Simulation summary

[PET-OMat-S+D3(BJ) (machine-learned potential)] 3R-CuGaO2, under uniaxial strain of +3.6% in the [0001] direction: volume = 11.3 Å³ per atom [observed: unstrained CuGaO2 (R-3m): volume = 11.32 Å³/atom (diffraction)]
[PBEsol] Al3Cu (Pm-3m): volume = 14.8 Å³ per atom
[PBEsol] Nb2AlC MAX phase (P63/mmc): volume = 14.3 Å³ per atom
[PET-OMat-S (machine-learned potential)] hcp Cd (P63/mmc): volume = 22.7 Å³ per atom [observed: volume = 21.59 Å³/atom (diffraction)]
[rSCAN] zinc-blende ZnS (F-43m), at 10 GPa: volume = 17.6 Å³ per atom [observed: ZnS (F-43m) at ambient pressure: volume = 19.78 Å³/atom (diffraction)]
[rev-vdW-DF2] Si4TaW (P4/mmm): volume = 14.1 Å³ per atom
[PBEsol] BGaPSb (P3m1), +4.5% equibiaxial strain in (0001): volume = 20.5 Å³ per atom
[PBEsol] Ga2InN3 (I-4m2): volume = 12.7 Å³ per atom